Computed values

1. CdMoF6 in R-3, +1.6% biaxial strain in the (0001) plane, other dimensions held: PBEsol0 net moment 0.25 μB/atom
2. Pb₂Y in Cmcm, orthorhombic: r2SCAN energy of formation -0.53 eV/atom; vs experimental value: Pb2Y (phase not stated): formation enthalpy = -111.7 kJ/mol (direct isoperibol calorimetry)
3. Mn2FeAs in F-43m, +1% biaxial strain in the (110) plane: PET-OMat-S (machine-learned potential) volume 11.8 Å³/atom
4. TlCuTe₂ in P-4m2, tetragonal: PBEsol elastic constant C44 23.18 GPa, Poisson's ratio (Hill average) 0.341, longitudinal speed of sound in a polycrystal 3.087 km/s, transverse speed of sound in a polycrystal 1.516 km/s, elastic Debye temperature 161.8 K
5. NiLiNa₂H₆ in Fm-3m, cubic: PET-OMat-S (machine-learned potential) shear modulus (Hill average) 31.31 GPa, Young's modulus (Hill average) 75.03 GPa, elastic constant C11 78.48 GPa, elastic constant C12 22.89 GPa, elastic constant C44 33.91 GPa, Poisson's ratio (Hill average) 0.198
6. Al₂NO in R-3m, rhombohedral: PBEsol density 3.653 g/cm³, mean distance to the nearest neighbour 2.106 Å, lattice constant a 2.992 Å, lattice constant c 14.77 Å, mean distance from the Al site to its 6 nearest neighbours 2.121 Å
7. SnCuCs₂TeSe₃ in Cm, monoclinic: r2SCAN largest spin moment on one atom 0.296 μB
8. PbCd₃Se₂Te₂ in Fmm2, orthorhombic: HISS theoretical smallest direct gap 2.497 eV, hole mass (harmonic mean over directions) 0.722 m_e
9. Ba2ZnWO6 in Fm-3m: TASK theoretical band gap 3.73 eV
10. cubic perovskite NbKO₃, ε_[001] = +2%, uniaxial: r2SCAN volume 12.9 Å³/atom; vs experimental value: unstrained NbKO3 (P4mm): volume = 12.98 Å³/atom (diffraction)
11. ordered In₀.₅Ga₀.₅P in P3m1, trigonal, ε_biax = +1.5% in the (0001) plane: HSE06 theoretical band gap 1.13 eV; vs experimental value: In0.5Ga0.5P (phase not stated): band gap = 1.83 eV (p-type layer in tandem cell)
12. Ge₆H₁₄O₅ in C2, monoclinic, under 3 GPa pressure: optB88-vdW theoretical smallest direct gap 3.541 eV